Simulation summary

Calculations on InCu2Sb [Pmmm] with DFT (r2SCAN) yield an electronic density of states near the Fermi level (within about 0.2 eV) of 0.362 states/eV per atom and a mean carrier speed at the Fermi energy of 10.76 10⁵ m/s.

With hybrid DFT (HSE06), we obtain for NbPdGe [I4/mmm] an electronic density of states near the Fermi level (within about 0.2 eV) of 0.387 states/eV per atom.

Calculations on CsRbTeF₆ [No. 143] (-0.5% biaxial strain parallel to (0001)) with r2SCAN+SOC yield a calculated bandgap of 5.1 eV.

With DFT (r2SCAN), we obtain for SrBi₂HfO₆ [No. 146] (external pressure of 3 GPa) a min. optical phonon freq. at Γ (imag. as negative) of 76.30 cm-1.

Calculations on La₂ZnNiSb₂ [No. 187] with hybrid DFT (HSE06) yield a calculated bandgap of 0.0 eV.

Calculations on SrCaAlGa [F-43m] with DFT (PBEsol) (remark: without LO-TO splitting) yield an ω_max(Γ) of 194 cm-1.

Calculations on SrB₂O₄ [No. 66] (in the CaB₂O₄ lattice) with DFT (r2SCAN) yield a min. optical phonon freq. at Γ (imag. as negative) of -54.65 cm-1, an average high-frequency dielectric constant of 2.876 and a polarization-averaged long-wavelength refractive index of 1.696. Measurements on unstrained SrB2O4 (Pbcn) find a refractive index of 1.65 (powder, at 589 nm, middle principal value, grain immersion).

Calculations on Zn2GaAl2 [P2/m] with PET-OMat-S (machine-learned potential) (remark: without LO-TO splitting) yield an ω_max(Γ) of 235 cm-1.

Calculations on MoSi [No. 221] with LAK yield a cell volume per atom of 14 Å^3/atom.

With DFT (PBEsol), we obtain for In4Pb [C2/m] a calculated bandgap of 0.0 eV.

Calculations on YMo₂Al₄ [No. 139] with DFT-LDA yield an E_f of -0.4 eV per atom.

Calculations on BaPt2In [R-3m] with hybrid DFT (HSE06) yield a calculated bandgap of 0.0 eV.

Calculations on Nb₄MoAl [No. 123] with hybrid DFT (HSE06) yield a calculated bandgap of 0.0 eV.

With MACE-MPA-0 (machine-learned potential), we obtain for Ca₂PdSn₃ [No. 8] a min. optical phonon freq. at Γ (imag. as negative) of 51.94 cm-1.

With hybrid DFT (HSE06), we obtain for beta-HfMo₂O₈ (-1% biaxial strain parallel to (001)) a min. optical phonon freq. at Γ (imag. as negative) of 68.89 cm-1.

With DFT (r2SCAN), we obtain for Hf₄RuAl [No. 97] an E_f of -0.3 eV per atom.